At the PBEsol level, titania (P2_1/c) (cell parameters taken from HfO2) (remark: doubtful: a control may not isolate what it is meant to, or may not be quite as described) shows a static relative permittivity of 23.5. Experiment gives unstrained TiO2 (phase not stated) a static permittivity of 100 (typical value).
At the PBEsol level, BaCaFe2O6 (P4/mmm) (spin-paired calculation) shows an a-axis lattice constant of 3.849 Å, a ρ of 5.947 g/cm^3 and an average nearest-neighbor distance of 2.016 Å.
According to Stillinger-Weber (force field), wurtzite cadmium(II) telluride has a lowest zone-center optical phonon frequency (negative if imaginary) of 53.38 1/cm.
At the revTPSS level, chromium diantimonide (Pnn2) (under uniaxial strain of -3.6% in the [010] direction) shows a net spin moment of 0.00 μB per atom. Experimentally, unstrained CrSb2 (I4/mcm) has a saturation moment per atom of 0.4 μB (saturation moment).
According to revTPSS, RuCo2NiSi8 (P2/m) has a calculated band gap of 0.00 eV.
At the revTPSS level, CaPbPt3O8 (R3m) shows a direction-averaged hole mass mh (harmonic mean) of 1.380 m_e.
According to LDA, RuSi2 (Fm-3m) (remark: without LO-TO splitting) has a highest phonon wavenumber at q = 0 (without LO–TO splitting) of 267 1/cm.
At the PBEsol level, CdZnTe2 (P3m1) shows a lowest zone-center optical phonon frequency (negative if imaginary) of 25.11 1/cm.
According to r²SCAN, SnHgSeTe (Pm) has an enthalpy of formation of -0.23 eV per atom.
At the r²SCAN level, hexagonal nickel monosulfide shows a lowest zone-center optical phonon frequency (negative if imaginary) of 99.94 1/cm.
At the MS2 level, ordered CdSe0.5S0.5 (P6_3mc) shows an enthalpy of formation of -0.59 eV per atom.
According to PBEsol, RuWO5 (I4mm) (at 3 GPa) has a calculated band gap of 0.00 eV.
According to PBE, copper indium ditelluride (P3m1) (remark: doubtful) has a single-crystal elastic constant C44 of 12.46 GPa, a polycrystalline Poisson's ratio ν (Hill average) of 0.316, a longitudinal wave speed cL in a polycrystal of 3.316 km s⁻¹, a vt (polycrystal) of 1.720 km s⁻¹ and a ΘD (elastic) of 182.3 K. Measurements on CuInTe2 (I-42d) find a longitudinal speed of sound of 3.52 km/s (at room temperature, by ultrasonic pulse-echo, on a polycrystal) and a transverse speed of sound of 1.85 km/s (at room temperature, by ultrasonic pulse-echo, on a polycrystal). Measurements on CuInTe2 (chalcopyrite, I-42d) find a Debye temperature of 191 K (calorimetric, 0 K value, low-temperature specific heat). Measurements on CuInTe2 (I-42d) find a Poisson's ratio of 0.313.
At the PBE level, YScInN3 (P3m1) ([11-20]–[1-100] shear strain: +1.5%) shows an average nearest-neighbor distance of 2.322 Å, a shortest center-to-vertex distance in the Y coordination polyhedron of 2.383 Å and a maximum first-shell Y–neighbour separation r_max of 2.401 Å.
According to revPBE, CoNi2Al3 (C2/m) has a calculated band gap of 0.00 eV.
At the PET-OMAD-S (machine-learned potential) level, MgCd2Se3 (P2_1) (under uniaxial strain of -1% in the [010] direction) shows an average volume per atom of 27.4 Å^3/atom.